Computed values

Zn2Ru2CaB [P4/mmm]
functional: HSE06
average volume per atom: 15.9 Å³/atom

Pd2Au [C2/c]
functional: r2SCAN
average volume per atom: 15.8 Å³/atom

AuSb2 [Pnnm]
functional: HSE06
average volume per atom: 26.3 Å³/atom
experiment: AuSb2 (Fm-3m): volume 24.57 Å³/atom (diffraction)

Ga4Ag2YCa [Amm2]
functional: r2SCAN
average volume per atom: 19.6 Å³/atom

TiTaZrSi6 [P2]
functional: BLYP
average volume per atom: 16.0 Å³/atom

LaKSe2 [R-3m]
functional: r2SCAN
average volume per atom: 32.5 Å³/atom

In3CuSb2Te2 [P-4m2], [100] axis strained uniaxially by -1%
functional: rev-vdW-DF2
average volume per atom: 33.9 Å³/atom

GaIn2Y6P3 [C2/m]
functional: HSE06
average volume per atom: 25.7 Å³/atom

Sn2Au2Sr [P21/m]
functional: PET-OMat-S (machine-learned potential)
average volume per atom: 26.0 Å³/atom

Zr3S3Se2Te [Cm], (001) plane strained biaxially by +1.5%
functional: r²SCAN+D3(BJ)-ATM
average volume per atom: 26.3 Å³/atom

Ti2W2GeSi7 [P4mm]
functional: PBEsol
average volume per atom: 13.8 Å³/atom

TiTaSi4 [F222]
functional: r²SCAN+SOC
average volume per atom: 14.2 Å³/atom